Within PBE0@PBE, Hf1 O4 Sn1 [Cmmm] (at the lattice parameters of HfGeO$_{4}$) is found to have a calculated band gap of 6.08 eV.
Within PBE, Mg1 Mn1 O1 Se1 [Pm] (ε$_{biax}$ = +2% in the (010) plane) is found to have a volume of 15.8 Å³/atom.
Within PBE, K6 S4 Zn1 [P6$_{3}$mc] (under uniaxial strain of +1.5% in the [11$\bar{2}$0] direction) is found to have a calculated smallest direct gap of 1.919 eV.
Within PBEsol, Ru3 Si2 Y1 [P6/mmm] is found to have a volume of 15.7 Å³/atom.
Ge2 Hf1 Si1 [Pm] was studied in PET-OMat-S (machine-learned potential) (remark: doubtful), where its lowest optical phonon at the zone centre (negative if imaginary) equals 42.54 cm⁻¹.
MgZn2-type HfAl$_{2}$ was studied in PBEsol (remark: doubtful: the average over energy may be far from the value at the Fermi level itself, and can even change the other way), where its density of states within about 0.4 eV of the Fermi level equals 0.357 states/eV per atom.
N2 Si1 Sr1 [P4/nmm] was studied in PET-MAD-S 1.6 (machine-learned potential), where its lowest optical phonon at the zone centre (negative if imaginary) equals 150.5 cm⁻¹.
argutite (GeO$_{2}$) was studied in PBE, where its mean electron effective mass equals 0.21 m_e.
In the lab, TlSbO3 (P6322) shows a volume of 17.40 Å³/atom (diffraction). Within r²SCAN, TlSbO3 [R-3] is found to have a volume of 18.1 Å³/atom.
As1 Au1 Cs2 I6 [Fm$\bar{3}$m] was studied in PBEsol, where its volume equals 38.2 Å³/atom.
In the lab, CsSnCl1.5Br1.5 (alloy, Pm-3m) shows a band gap of 2.26 eV (diffuse reflectance). Within HSE06, Br3 Cl3 Cs2 Sn2 [Pmm2] is found to have a calculated band gap of 1.38 eV.
Within r²SCAN, SnWO5 [Pmn21] (-3% biaxial strain in the (010) plane) is found to have a calculated band gap of 1.30 eV.
C1 Ge1 Si2 [P$\bar{6}$m2] (external pressure of 4 GPa) was studied in rev-vdW-DF2, where its calculated band gap equals 0.00 eV.
Within PBE, Al2 Ga4 N8 Sc1 Y1 [I$\bar{4}$m2] is found to have a hole mass (harmonic mean over directions) of 1.520 m_e.
In the lab, Mo (cubic, Im-3m) shows a density of 10.2 g/cm³. hexagonal close-packed Mo was studied in r²SCAN, where its density equals 9.944 g/cm³, its mean distance to the nearest neighbour equals 2.742 Å, its lattice constant a equals 2.742 Å, its lattice constant c equals 4.923 Å and its shortest distance from Mo to another atom equals 2.742 Å.
Al2 In1 Sb4 Sc1 [Pmm2] was studied in PET-OMAD-S (machine-learned potential), where its formation energy equals -0.14 eV/atom.
As2 Nb3 P2 Ta1 [Cm] (under uniaxial strain of -1.6% in the [010] direction) was studied in PBE, where its energy relative to the unstrained cell equals 2.830 meV/atom and its uniaxial stress, positive in tension equals -3.366 GPa.
Within r2SCAN+rVV10, ordered Cd$_{0.8}$Hg$_{0.2}$S [Imm2] (ε$_{biax}$ = +3% in the (001) plane) is found to have a hole mass (harmonic mean over directions) of 0.283 m_e, an energy relative to the unstrained cell of 5.367 meV/atom and a mean in-plane stress, positive in tension of 1.109 GPa.
Mo2 Nb1 Zr1 [P2/m] was studied in vdW-DF-cx (remark: doubtful), where its mean Fermi velocity equals 4.449 10⁵ m/s.
Within PBE, Cu2 Mg1 O3 [Cmc2$_{1}$] is found to have a density of states within about 0.4 eV of the Fermi level of 0.842 states/eV per atom.
Ag1 Cl2 Cu1 [P3m1] (external pressure of 2 GPa) was studied in PBE+D4, where its volume equals 21.0 Å³/atom.
Within PBEsol, La2AlNiO6 [P4/mmm] (-1% biaxial strain in the (001) plane) is found to have a strain normal to the (001) plane of 0.646 %.
Ge2 O6 Ti1 [P$\bar{3}$m1] (at the lattice parameters of Hf$_{2}$TiO$_{6}$) was studied in PBEsol, where its mean distance to the nearest neighbour equals 2.114 Å and its mean distance from the Ge site to its 8 nearest neighbours equals 2.137 Å.
Within PBEsol, Hf1 Mo1 O5 [C2/m] (-2.4% uniaxial deformation along [100], cell otherwise fixed) is found to have an energy relative to the unstrained cell of 7.284 meV/atom and a uniaxial stress, positive in tension of -7.125 GPa.
Experiment gives OsSi (P213) a volume of 13.22 Å³/atom (diffraction). Within r²SCAN, FeSi-type OsSi [P2$_{1}$3] is found to have a volume of 13.5 Å³/atom.
ZrSiC2 [P3m1] was studied in PBE (remark: doubtful: it includes the strain energy of another functional's geometry), where its formation energy equals -0.08 eV/atom.
ordered Ge$_{0.5}$Si$_{0.5}$O$_{2}$ [C2/m] (external pressure of 6 GPa) was studied in vdW-DF-cx, where its hole mass (harmonic mean over directions) equals 1.256 m_e.
Experimentally, In0.5Ga0.5As (alloy, F-43m) has a band gap of 0.72 eV (polycrystal, 300 K, direct, n = 5e16 to 2.5e18 cm-3, photoconductivity). Within vdW-DF-cx, CuPt-type In$_{0.5}$Ga$_{0.5}$As (+1.5% uniaxial deformation along [0001], cell otherwise fixed) is found to have a calculated band gap of 0.00 eV.
Within LDA, Mo2 Re1 S8 Ti1 [P3m1] is found to have a density of states within about 0.4 eV of the Fermi level of 0.308 states/eV per atom, a spin polarisation near the Fermi level of 11.84 % and a largest spin moment on one atom of 0.419 μB.
Mo2 N3 W1 [C2/m] was studied in r²SCAN (remark: doubtful: it includes the strain energy of another functional's geometry), where its formation energy equals -0.41 eV/atom.
Within PBEsol, Ag2 Nb1 O6 Ta1 [R3] (ε$_{biax}$ = -2% in the (0001) plane) is found to have a lattice constant a of 5.366 Å, a lattice constant c of 14.15 Å, a density of 8.270 g/cm³, a mean distance to the nearest neighbour of 2.020 Å, a shortest distance from Ta to its first shell of neighbours of 1.955 Å and a longest distance from Ta to its first shell of neighbours of 2.022 Å.
Within optB88-vdW, ZrPtSe4 [P-3m1] is found to have a calculated band gap of 0.00 eV.